{"compound": "tetragonal SrMoO4", "system": "at p = 16 GPa", "method": "vdW-DF2", "remark": "doubtful", "directionally averaged hole effective mass (harmonic mean) [m_0]": 2.308}
{"compound": "Mg2Hg2ZnTe5", "space_group": "I-4m2", "system": "+2% biaxial strain in the (001) plane, other dimensions held", "method": "OFR2", "directionally averaged hole effective mass (harmonic mean) [m_0]": 0.216, "E(ε) − E(0) [meV per atom]": 7.115, "mean in-plane normal stress in the tension-positive convention [GPa]": 1.682}
{"compound": "C8H2Cl4O4", "space_group": "C2/m", "system": "at 4.5 GPa", "method": "r²SCAN+rVV10", "remark": "doubtful", "directionally averaged hole effective mass (harmonic mean) [m_0]": 3.094}
{"compound": "monoclinic RbLiH2Br2Cl2", "space_group": "C2", "system": "-1.2% [010] uniaxial strain", "method": "r²SCAN", "directionally averaged hole effective mass (harmonic mean) [m_0]": 1.745}
{"compound": "Mg5SeTe4", "space_group": "I-4", "method": "GLLB-SC", "directionally averaged hole effective mass (harmonic mean) [m_0]": 0.552}
{"compound": "2H-WSe2", "space_group": "P63/mmc", "system": "+2.25% shear strain between [1-100] and [11-20]", "observed": "WSe2 (1H monolayer, P63/mmc): hole mass = 0.4 m_e (monolayer, doped, scanning SET compressibility)", "method": "GFN1-xTB (tight binding)", "directionally averaged hole effective mass (harmonic mean) [m_0]": 0.770, "E(ε) − E(0) [meV per atom]": 2.362, "shearing stress (τ) [GPa]": 1.782}
{"compound": "MgCu2SiTe3S", "space_group": "Pc", "method": "TASK", "remark": "doubtful", "directionally averaged hole effective mass (harmonic mean) [m_0]": 0.618}
{"compound": "hexagonal Ca3N2", "space_group": "P6_3/mmc", "method": "TASK", "directionally averaged hole effective mass (harmonic mean) [m_0]": 1.714, "median photon energy of the optical transitions [eV]": 6.148}